formula; symmetry; system; theory; result; measured
monoclinic CdAl2O4; P2_1/m; +2% biaxial strain parallel to (001); TASK; calculated direct gap Eg,dir 4.354 eV; -
tetragonal RuIn3; P4_2/mnm; -; r2SCANh; calculated direct gap Eg,dir 1.239 eV; -
chalcopyrite AgGaSe2; I-42d; under 2 GPa; DFT (LDA); calculated direct gap Eg,dir 0.234 eV; AgGaSe2 (I-42d) at ambient pressure: band gap = 1.76 eV (single crystal, 295 K, optical absorption edge)
beta-KrF2; P42/mnm; at 2 GPa; r2SCAN+rVV10; calculated direct gap Eg,dir 3.413 eV; -
monoclinic CBr3F3Ge; C2/m; at the lattice parameters of CCl3F3Ge; HSEsol; "calculated direct gap Eg,dir 4.654 eV; reciprocal of the direction-averaged inverse hole effective mass 1.751 m_e"; -
monoclinic Ba3SrMg2Si4O14; Cm; -; B1WC; calculated direct gap Eg,dir 6.204 eV; -
monoclinic Hf2TiS4Se2; Cm; +0.5% biaxial strain parallel to (001); r2SCAN+D3(BJ); calculated direct gap Eg,dir 0.610 eV; -
WMoS3Se; -; 2D sheet, +1% in-plane uniaxial strain perpendicular to the shortest lattice vector; HISS; "calculated direct gap Eg,dir 2.175 eV; reciprocal of the direction-averaged inverse hole effective mass 0.393 m_e; E_strained − E_unstrained 1.341 meV atom⁻¹; σ2D (uniaxial, tensile positive) 1.461 N/m"; -
orthorhombic K2CdSiTe4; Fmm2; +1.5% biaxial strain parallel to (010); DFT-PBEsol; calculated direct gap Eg,dir 0.752 eV; -
rhombohedral K5AuAs2; R-3m; -; evGW0@PBEsol; calculated direct gap Eg,dir 1.903 eV; -
Cd6OTe5; P3m1; -; hybrid DFT (HSE06); calculated direct gap Eg,dir 0.844 eV; -
monoclinic Ti2Br3ClI2; Pm; +4.5% [001]/[010] shear strain; vdW-DF3-opt1; calculated direct gap Eg,dir 0.161 eV; -